Calculated properties

Formula	Space group	System	Method	Remark	Result	expt.
Ge<sub>4</sub>SSe<sub>3</sub>	Pm	-	HSE06@PBE	-	theoretical E<sub>g</sub> 1.49 eV	GeS0.25Se0.75 (alloy, Pnma): band gap = 1.27 eV (nanostructure, diffuse reflectance)
In2Ga2PAs3	R3m	Hg substituting for In (next to 3 As and 1 P), 1 in 8	r²SCAN	-	a 4.109 Å; length of lattice vector c 40.79 Å; average distance from the dopant site to its 4 nearest neighbors 2.579 Å; ΔV/V (per-atom volumes) -0.358 %	-
Pd<sub>2</sub>Si	P-62m	-	revPBE	-	theoretical E<sub>g</sub> 0.00 eV	band gap = 0 eV (a metal, no gap)
LuAsS<sub>4</sub>	I4<sub>1</sub>/amd	-	r²SCAN	-	ρ 4.388 g/cm³; mean nearest-neighbor separation 2.274 Å; a 8.815 Å; length of lattice vector c 7.366 Å; average distance between As and its 4 nearest neighbours 2.183 Å	-
RuAg<sub>2</sub>(111)	Fm-3m	film 7.2 angstroms in thickness	PBEsol	-	net magnetic moment μ 0.67 μB/atom	-
TaNb<sub>3</sub>N<sub>4</sub>	P-6m2	tantalum-site molybdenum, substituted fraction x = 1/4	PBE	-	energy of substitution 1.27 eV	-
HfSiO<sub>4</sub>	P2<sub>1</sub>/c	-	PBE	-	atomic volume 10.2 Å³/atom	HfSiO4 (I41/amd): volume = 10.73 Å³/atom (diffraction)
InGaAlP3	Cm	(010) surface, 3.9 Å film	HSE06@PBE	-	theoretical E<sub>g</sub> 2.78 eV	-
wolframite-type ScTaO4	P2/c	(001) surface, 5.2 Å film	PBE	-	IP 6.83 eV	-
ScS	Immm	(110) biaxial strain, ε<sub>∥</sub> = -0.75%	r²SCAN	-	density of states within about 0.4 eV of the Fermi energy 0.497 states/eV per atom	-
MgTa<sub>2</sub>O<sub>6</sub>(001)	P4<sub>2</sub>/mnm	film 4.6 angstroms in thickness	PBE0@PBE	-	theoretical E<sub>g</sub>^dir 4.372 eV	MgTa2O6 (P42/mnm): optical gap = 4.28 eV (at an unstated temperature, from the absorption edge in transmission, on a single crystal)
ZrTi<sub>2</sub>N<sub>3</sub>	Immm	-	PBE	doubtful: it includes the strain energy of another functional's geometry	ΔE<sub>f</sub> -1.73 eV atom⁻¹	-